Compound & Symmetry & System & Method & Result & expt. \\
\hline
TiGeSi & Fdd2, orthorhombic & - & r2SCAN & a-axis lattice constant 4.906 angstrom; b 8.644 angstrom; cell parameter along the c axis 8.432 angstrom; crystal density 5.519 g/cm^3; nearest-neighbor distance averaged over all atoms 2.577 angstrom & - \\
ScAlN2 & R-3m & +2% biaxial strain in the (0001) plane, other dimensions held & LDA & nearest-neighbor distance averaged over all atoms 2.135 angstrom; shortest N–neighbor distance in the first coordination shell 2.092 angstrom; longest N–X distance (X = first-shell neighbor) 2.199 angstrom & - \\
Li$_2$TaNbO$_6$ & C2/m, monoclinic & - & PBE & calculated VBM–CBM gap 3.70 eV & - \\
indium monotelluride & - & 2D slab & r2SCAN & conduction band minimum below the vacuum level 3.67 eV & - \\
rhombohedral double perovskite Ba$_2$BiTaO$_6$ & - & - & r²SCAN+D3(BJ)-ATM & mean atomic volume 15.7 Å^3/atom & - \\
ZrSi3C4 & P3m1 & on the lattice of TiSi3C4 & PBEsol & nearest-neighbor distance averaged over all atoms 1.894 angstrom; ⟨d⟩ from the Zr site to its 4 NNs 2.071 angstrom & - \\
Zr2CoNiSi4 & Pm & +0.75% biaxial strain in the (001) plane & CHGNet 0.3.0 (machine-learned potential) & strain-induced change in total energy 0.669 meV per atom; mean biaxial stress (tension positive) 0.949 GPa & - \\
TaNbAsP & Imm2, orthorhombic & shear strain of +4.5% between the [001] and [010] directions & PBEsol & strain-induced change in total energy 11.91 meV per atom; shear component of the stress tensor 5.224 GPa & - \\
Zr2InB & P63/mmc & on the lattice of Zr2InC & TPSS & density of states within about 0.2 eV of the Fermi energy 0.699 states/eV per atom & - \\
NbSSe & P-3m1 & - & LDA & density of states within about 0.2 eV of the Fermi energy 0.888 states/eV per atom & - \\
WMoS$_2$Se$_2$ & P$\bar{6}$m2, hexagonal & +0.75% uniaxial strain parallel to [1$\bar{1}$00] & PBE0 & calculated VBM–CBM gap 2.02 eV & WMoS2Se2 (alloy, P63/mmc): optical gap = 1.74 eV (nanostructure, UV-Vis absorbance) \\
L12 Pt$_3$Ga & - & +4.5% uniaxial strain parallel to [001] & MACE-MPA-0 (machine-learned potential) & mean atomic volume 15.5 Å^3/atom & unstrained Pt3Ga (P4/mbm): volume = 14.76 Å³/atom (diffraction) \\